Simulation summary

Calculations on WC-type MoP ((0001)-plane biaxial strain: +2.4%, cell clamped out of plane) with DFT-r2SCAN yield a computed band gap of 0.0 eV. In the lab, unstrained MoP (P-6m2) shows a band gap of 0 eV (a metal, no gap).

Calculations on Ti4CrMoN6 (C2/m) (+2.4% uniaxial strain along [100]) with DFT-PBEsol yield a total magnetic moment per atom of 0.2 Bohr magnetons per atom.

Calculations on Ge2Al2Te5 (P-3m1) with rev-vdW-DF2 yield a cell volume per atom of 27 Å³/atom.

Calculations on W3Ru (P2/m) with DFT-r2SCAN yield a unit cell dimension a of 2.746 Å, a b-axis lattice constant of 4.412 Å, a unit-cell edge length c of 5.189 Å, a mass density of 17.53 g/cc, a mean NN distance of 2.692 Å and an angle β between the conventional lattice vectors a and c of 100.5 °.

With DFT-PBE, we obtain for Tl2TeCl6 (Fm-3m) (+2% uniaxial strain along [001], other dimensions held) a harmonic mean of the directional hole effective masses of 3.966 m_0.

Calculations on AgCrP2Se6 (C2) with rev-vdW-DF2 yield a cell volume per atom of 23 Å³/atom.

Calculations on TiSiC2 (P63mc) (-1.5% biaxial strain parallel to (0001)) with DFT-PBE yield a computed band gap of 0.8 eV.

With rev-vdW-DF2, we obtain for TaNbP2 (Imm2) (+1% biaxial strain parallel to (001)) a cell volume per atom of 16 Å³/atom.

With DFT-PBEsol, we obtain for AuAgAl (R3m) (+3.6% shear deformation between [0001] and [11-20]) an average DOS within approximately ±0.2 eV of the Fermi level of 0.251 states/eV per atom, a Fermi-surface average of v_F of 10.49 10⁵ m/s, an energy relative to the unstrained structure of 2.486 meV per atom and a σ_shear of 1.423 GPa.

Calculations on α-GeTe (R3m) with DFT-PBEsol (remark: without LO-TO splitting) yield a highest Γ-point phonon frequency of 124 cm⁻¹. Experimentally, it has a highest zone-centre phonon of 122 cm⁻¹ (rhombohedral, A1 mode, Raman).

With DFT-PBEsol, we obtain for CoAl7 (P2/m) (+1.5% biaxial strain parallel to (001)) a maximum first-shell bond length around aluminum of 2.934 Å and an out-of-plane strain normal to (001) of -1.446 %.

With GW (G₀W₀@PBE), we obtain for galena (PbS) (Fm-3m) (started as rocksalt) a computed band gap of 0.6 eV. In experiments on PbS (Fm-3m), the band gap is 0.41 eV (cubic, 298 K).